Task: estimate the HSE06 hybrid DFT result for BaSr2MgSi2O8 in P-3m1 (remark: without LO-TO splitting).
Answer: highest zone-center phonon 1021 cm-1

Task: estimate the PET-OMat-S (machine-learned potential) result for In₅PAs₂Sb₂ in C2/m, monoclinic (remark: without LO-TO splitting).
Answer: highest zone-center phonon 193 cm-1

Task: estimate the SevenNet-0+D3(BJ) (machine-learned potential) result for ZnSnSb2 in I-42d (-0.75% biaxial strain in the (110) plane) (remark: without LO-TO splitting).
Answer: highest zone-center phonon 191 cm-1

Task: estimate the HSE06 hybrid DFT result for RaS₂ in C2/c, monoclinic ((001) in-plane biaxial strain of +1.6%, no out-of-plane cell relaxation) (remark: without LO-TO splitting).
Answer: highest zone-center phonon 489 cm-1

Q: What does DFT (PBEsol) give for full-Heusler Pd₂MnGe (remark: without LO-TO splitting)?
A: The highest zone-center phonon is 208 cm-1.

Task: estimate the HSE06 hybrid DFT result for Ti₄C₃Si in Pmm2, orthorhombic (remark: without LO-TO splitting).
Answer: highest zone-center phonon 630 cm-1

Task: estimate the DFT (PBEsol) result for Mg₅CaP₄ in P-3m1, trigonal (remark: without LO-TO splitting).
Answer: highest zone-center phonon 343 cm-1

Task: estimate the DFT-LDA result for NaIBr₂ in P6₃/mmc, hexagonal (remark: without LO-TO splitting).
Answer: highest zone-center phonon 218 cm-1

Q: What does PET-OMAD-S (machine-learned potential) give for PbAgBi in P63mc (on the lattice of CdAgBi) (remark: without LO-TO splitting)?
A: The highest zone-center phonon is 149 cm-1.

Task: estimate the r²SCAN+D3(BJ) result for fluorite-type SrCl2 in Fm-3m (-1.6% uniaxial strain along [110]) (remark: without LO-TO splitting).
Answer: highest zone-center phonon 192 cm-1

Task: estimate the r2SCAN meta-GGA result for Cu₂LaGe₂ in I4/mmm, tetragonal (remark: without LO-TO splitting).
Answer: highest zone-center phonon 221 cm-1

Q: What does GFN1-xTB (tight binding) give for Ag₇Si in Fm-3m, cubic (remark: without LO-TO splitting)?
A: The highest zone-center phonon is 184 cm-1.

Q: What does MACE-MPA-0 (machine-learned potential) give for GaPtNiCa₂ in Imm2, orthorhombic (under an applied pressure of 4.5 GPa) (remark: without LO-TO splitting)?
A: The highest zone-center phonon is 215 cm-1.

Task: estimate the HSE06 hybrid DFT result for GaOsNbBe in F-43m, cubic (remark: without LO-TO splitting).
Answer: highest zone-center phonon 352 cm-1

Task: estimate the HSE06 hybrid DFT result for Mg2ZnCd3Se3Te3 in Cm (remark: without LO-TO splitting).
Answer: highest zone-center phonon 243 cm-1

Q: What does r2SCAN meta-GGA give for YKS₂ in R-3m, rhombohedral ((11-20) biaxial strain, ε = -1%) (remark: without LO-TO splitting)?
A: The highest zone-center phonon is 278 cm-1.

Q: What does CHGNet 0.3.0+D3(BJ) (machine-learned potential) give for Sn₂S₃Se in P-1, triclinic ((100) biaxial strain, ε = -0.8%) (remark: without LO-TO splitting)?
A: The highest zone-center phonon is 277 cm-1.

Task: estimate the DFT (PBEsol) result for Al3PAsSb in P3m1 (remark: without LO-TO splitting).
Answer: highest zone-center phonon 433 cm-1

Task: estimate the r2SCAN meta-GGA result for InAgSe₂ in P3m1, trigonal (remark: without LO-TO splitting).
Answer: highest zone-center phonon 223 cm-1
When InAgSe2 (I-42d) is measured, the highest zone-centre phonon is 219 cm⁻¹ (single crystal, polarised far-infrared reflectivity at room temperature).

Task: estimate the HSE06 hybrid DFT result for In₂CaO₄ in Cmcm, orthorhombic ((100) in-plane biaxial strain of +1.5%, no out-of-plane cell relaxation) (remark: without LO-TO splitting).
Answer: highest zone-center phonon 608 cm-1

Task: estimate the DFT (PBEsol) result for SnGeSiO₆ in P312, trigonal (remark: without LO-TO splitting).
Answer: highest zone-center phonon 752 cm-1

Q: What does DFT (PBEsol) give for β-BeO ((110) biaxial strain, ε = +3%) (remark: without LO-TO splitting)?
A: The highest zone-center phonon is 926 cm-1.
In experiments on unstrained BeO (bromellite, P63mc), the highest zone-centre phonon is 1097 cm⁻¹ (Raman).

Task: estimate the r2SCAN meta-GGA result for CrMo₂VO₆ in R3, rhombohedral (remark: without LO-TO splitting).
Answer: highest zone-center phonon 675 cm-1

Q: What does MACE-MPA-0 (machine-learned potential) give for Al₃Cu₂Y in P6/mmm, hexagonal ([0001], [11-20] shear strain component = +4.5%) (remark: without LO-TO splitting)?
A: The highest zone-center phonon is 418 cm-1.